Simulation summary

SevenNet-l3i5 (machine-learned potential) gives BiLaO4 in No. 88 a volume of 15.3 Å³ per atom. DFT (PBEsol) predicts that LaPd4Pt in No. 65 has a volume of 18.0 Å³ per atom. r²SCANh predicts that BaCa2P2 in No. 164 (+1.5% uniaxial strain along [11-20]) has a volume of 31.1 Å³ per atom. When unstrained Pd2Ta (Immm) is measured, the volume is 15.36 Å³/atom (diffraction). OFR2 predicts that Pd2Ta in No. 71 (-0.75% uniaxial strain along [001]) has a volume of 15.3 Å³ per atom. r²SCAN+D3(BJ)-ATM predicts that AsSc2Te in No. 194 (-1% biaxial strain in the (0001) plane) has a volume of 22.2 Å³ per atom. Experimentally, unstrained Cu2S4SnZn (I-4) has a volume of 20.02 Å³/atom (293 K, diffraction). DFT (r2SCAN) gives kesterite-type Cu2S4SnZn (+1.2% biaxial strain in the (001) plane) a volume of 20.0 Å³ per atom. SG4 predicts that AgAlSiS4 in I-4 has a volume of 20.4 Å³ per atom. Stillinger-Weber (force field) predicts that Hg3Se4Zn in No. 121 has a volume of 26.7 Å³ per atom. As measured, unstrained B2Mg (P6/mmm) has a volume of 9.68 Å³/atom (diffraction). DFT (LDA) predicts that AlB2-type B2Mg in No. 191 (+1.5% uniaxial strain along [11-20]) has a volume of 9.3 Å³ per atom. hybrid DFT (HSE06) gives As2In6N3P in No. 157 (at 6 GPa) a volume of 19.7 Å³ per atom. HSE06+D3(BJ) gives MgBi2Te4 in R-3m a volume of 30.2 Å³ per atom. SevenNet-0+D3(BJ) (machine-learned potential) gives Hg7Se6Te in No. 160 (at 0.5 GPa) a volume of 30.0 Å³ per atom. SCAN+rVV10 predicts that LiRuSbZr in No. 216 has a volume of 16.3 Å³ per atom. DFT (r2SCAN) gives Al2NbW5 in No. 115 a volume of 15.6 Å³ per atom. DFT (PBEsol) gives Bi3Mg4Rb in No. 123 (remark: doubtful: two programs disagree under PBEsol) a volume of 32.1 Å³ per atom. DFT (PBEsol) predicts that ScSe2Y in No. 166 has a volume of 21.3 Å³ per atom. rVV10 predicts that BiGaSe3 in No. 160 has a volume of 26.3 Å³ per atom. DFT (r2SCAN) predicts that AsCa2Rh3 in No. 166 (-1% biaxial strain in the (0001) plane) has a volume of 17.3 Å³ per atom. LAK gives CNNbTa in No. 157 a volume of 12.3 Å³ per atom. DFT (LDA) gives SScSeTl in No. 187 a volume of 22.6 Å³ per atom. DFT (r2SCAN) gives Cu3Ti in No. 59 (-3% uniaxial strain along [010]) a volume of 12.5 Å³ per atom. Experiment gives CaZrO3 (Pm-3m) a volume of 12.99 Å³/atom (diffraction). PBEsol+U gives CaZrO3 in R-3 a volume of 13.5 Å³ per atom. PET-OMAD-S (machine-learned potential) gives AsIrTe in No. 31 a volume of 20.5 Å³ per atom. DFT (PBEsol) gives AsGa2O8Ta in No. 65 (-2.4% biaxial strain in the (010) plane) a volume of 9.9 Å³ per atom.